Within LDA, the (110) face of NbPd (#123) (t$_{film}$ = 11.8 Å) (remark: doubtful: it includes the strain energy of another functional's geometry) is found to have a surface energy of 2.82 J m-2.
A boron-on-phosphorus substitution (BP) (4-fold site) in Sr$_2$MnPt$_7$P$_3$ (#22) (1-in-6 replacement) was studied in GGA-PBEsol, where its substitutional energy equals 2.10 eV.
Within r²SCAN, a (110)-oriented film of Mg$_2$Sc$_3$Ni$_2$ (around 11 Å in thickness, indices relative to the ordered structure's axes, outermost Mg exchanged for In) (remark: doubtful) is found to have a work function Φ of 3.93 eV.
Within EV93, BaZnSe$_2$ (#84) is found to have a hole effective mass m$_h$* harmonically averaged over directions of 0.750 mₑ.
Within optB88-vdW, the (110) surface of MgIr2In (Fm-3m) (4.5 Å film) is found to have a work function Φ of 3.65 eV.
Within rigid-ion Morse (force field), TiSnGe2O8 (Immm) is found to have a Voigt–Reuss–Hill shear modulus of 139.7 GPa, a VRH Young's modulus of 353.2 GPa, a highest Γ-point phonon frequency of the simulation cell of 943.5 1/cm, a mixing energy relative to SnGeO$_4$ and TiGeO$_4$ in the Cmmm structure of 5.145 meV per atom, a ν (Hill average) of 0.264 and a longitudinal sound velocity v$_l$ (polycrystalline) of 8.581 km/s.
The (010) face of MgSiPAs (#9) (t$_{film}$ = 4.1 Å) was studied in HISS, where its CBM depth below vacuum equals 4.02 eV.
Within GGA-PBEsol, the (010) surface of MnAlSi (Pnma) (4.5 Å film) (remark: doubtful) is found to have an average nearest-neighbor distance ⟨d$_{NN}$⟩ of 2.449 Å, a slab thickness between the outermost nuclei of 3.443 Å and a shortest interatomic distance d$_{min}$ of 2.390 Å.
Ti5GeSi2 (Fmmm) was studied in HSE, where its mean density of states in a window of roughly ±0.4 eV centred on E$_F$ equals 0.722 states/eV per atom.
Within PET-MAD-S 1.6 (machine-learned potential), the (0001) face of RhCu$_3$Ga$_3$ (#176) (t$_{film}$ = 4.1 Å) is found to have a surface energy of 1.21 J m-2.
As measured, undoped LaTaN2O (C2/m) has a band gap of 1.99 eV (powder, diffuse reflectance). C substituting for N (4-fold site) in LaTaN2O (Fmm2) (1 in 12) was studied in r²SCAN, where its calculated largest eigenvalue gap in the neighborhood of the Fermi level equals 0.384 eV and its calculated occupied-unoccupied gap equals 0.000 eV.
A tellurium-on-bismuth substitution (TeBi) in Y$_4$Sb$_3$Bi (#221) (1-in-4 replacement) was studied in MACE-MPA-0 (machine-learned potential), where its substitutional energy equals -1.34 eV.
A neutral magnesium-on-platinum antisite defect (MgPt) (next to 4 Mo and 8 Pt) in MgMoPt$_6$ (#123) (32-atom supercell, elemental reference states) was studied in PET-OMAD-S (machine-learned potential), where its E$_f$ equals -0.06 eV.
Within PET-OMat-S (machine-learned potential), CoNi$_2$Cu$_5$ (#160) is found to have a volume of 11.4 Å^3/atom.
The (001) face of Hf$_2$TaNbGe$_2$ (#71) (t$_{film}$ = 7.3 Å) was studied in GGA-PBEsol, where its work function Φ equals 3.37 eV.
The (010) face of CoPTe (#29) (t$_{film}$ = 5.8 Å) was studied in GW (G0W0 from PBE), where its calculated E$_{gap}$ equals 0.95 eV.